DFT results

zirconium lead selenide Zr5Pb3Se (space group P6_3/mcm), Te_{Se} defect, 1 in 4 by DFT (PBEsol) → D(E) averaged from about 0.4 eV below to about 0.4 eV above EF 0.515 states/eV per atom
TaAsSe (space group Immm) by vdW-DF-cx → D(E) averaged from about 0.4 eV below to about 0.4 eV above EF 0.525 states/eV per atom
Sn5Ge4Si3 (space group Cm) by DFT (PBEsol) → D(E) averaged from about 0.4 eV below to about 0.4 eV above EF 0.188 states/eV per atom
Mg2Ni3B (space group R-3m), Au substituting for Ni, 1 in 12 by rev-vdW-DF2 → D(E) averaged from about 0.4 eV below to about 0.4 eV above EF 0.446 states/eV per atom
PtPdGe (space group P4/nmm) by DFT (PBEsol) → D(E) averaged from about 0.4 eV below to about 0.4 eV above EF 0.230 states/eV per atom
Sr3Ru2O7 (space group Ccce) by vdW-DF-cx → D(E) averaged from about 0.4 eV below to about 0.4 eV above EF 0.506 states/eV per atom, electron spin polarization in an energy window around EF -20.09 %, largest on-site spin moment 1.058 μ_B
intermetallic Ti2InAl (space group P4/mmm), Nb_{Ti} defect, 1 in 16 by DFT (PBEsol) → D(E) averaged from about 0.4 eV below to about 0.4 eV above EF 0.798 states/eV per atom
intermetallic Y3Pd8Cu (space group Cm) by MS-PBEl → D(E) averaged from about 0.4 eV below to about 0.4 eV above EF 0.534 states/eV per atom
hafnium indium telluride Hf4InTe8 (space group R-3m), V_{In}^{0} defect, 52-atom cell by DFT (PBEsol) → D(E) averaged from about 0.4 eV below to about 0.4 eV above EF 0.338 states/eV per atom
W3SnS7Se (space group P3m1) by BEEF-vdW → D(E) averaged from about 0.4 eV below to about 0.4 eV above EF 0.060 states/eV per atom
yttrium manganese germanide YMn2Ge2 (space group I4/mmm) by LDA+SOC → D(E) averaged from about 0.4 eV below to about 0.4 eV above EF 0.788 states/eV per atom, largest on-site spin moment 2.239 μ_B, magnitude of the largest atomic orbital magnetic moment 0.025 μ_B; vs measured: ordered moment 2.23 μB (for Mn, 2 K, neutron powder diffraction)
tin nickel sulfide SnNi2S3 (space group P-3m1) by DFT-LDA → D(E) averaged from about 0.4 eV below to about 0.4 eV above EF 0.568 states/eV per atom
intermetallic WMo7 (space group P4/mmm), V_{W}^{0} defect, 32-atom cell by HSE06 hybrid DFT (remark: doubtful) → D(E) averaged from about 0.4 eV below to about 0.4 eV above EF 0.459 states/eV per atom
η-Ti4Cu2O, Cd_{Ti} defect (6-fold site), 1 in 16 by HSE06 hybrid DFT → D(E) averaged from about 0.4 eV below to about 0.4 eV above EF 0.394 states/eV per atom, electron spin polarization in an energy window around EF -5.39 %, total magnetic moment per cell 9.781 μ_B, largest on-site spin moment 0.471 μ_B
tantalum germanide TaGe (space group P2_13), As_{Ge} defect, 1 in 16 by r2SCAN+SOC → D(E) averaged from about 0.4 eV below to about 0.4 eV above EF 0.316 states/eV per atom
hafnium zirconium iridium nitride Hf2ZrIrN (space group Cmcm) by DFT (PBEsol) → D(E) averaged from about 0.4 eV below to about 0.4 eV above EF 0.536 states/eV per atom
scandium rhodium zinc boride Sc2Rh4Zn2B (space group I4/mmm) by DFT (PBEsol) → D(E) averaged from about 0.4 eV below to about 0.4 eV above EF 0.358 states/eV per atom
intermetallic MgSc4Ir2Cu (space group R-3m), Ir_{Sc}^{0} defect (next to 1 Cu, 4 Ir, 3 Mg and 6 Sc), 32-atom cell by r2SCAN+SOC → D(E) averaged from about 0.4 eV below to about 0.4 eV above EF 0.585 states/eV per atom
intermetallic NbIr (space group P4/mmm), Pd_{Nb} defect, 1 in 16 by r2SCAN+SOC → D(E) averaged from about 0.4 eV below to about 0.4 eV above EF 0.756 states/eV per atom
intermetallic Ag17Cu3 (space group P1), Cd_{Ag} defect (site 13 of 17), 1 in 34 by r2SCAN meta-GGA → D(E) averaged from about 0.4 eV below to about 0.4 eV above EF 0.247 states/eV per atom
Au3Cu (space group Pm-3m), Ge substituting for Cu, 1 in 8 by SCAN+rVV10 → D(E) averaged from about 0.4 eV below to about 0.4 eV above EF 0.317 states/eV per atom
calcium tantalum carbide Ca2Ta25C27 (space group Immm), close pair by HSE06 hybrid DFT → D(E) averaged from about 0.4 eV below to about 0.4 eV above EF 0.250 states/eV per atom
WTiSiGe3 (space group C2), V_{W}^{0} defect, 36-atom cell by DFT (PBEsol) → D(E) averaged from about 0.4 eV below to about 0.4 eV above EF 0.394 states/eV per atom
La8GeTe4S3 (space group R-3m), neutral Te interstitial, 32-atom cell by optPBE-vdW → D(E) averaged from about 0.4 eV below to about 0.4 eV above EF 0.467 states/eV per atom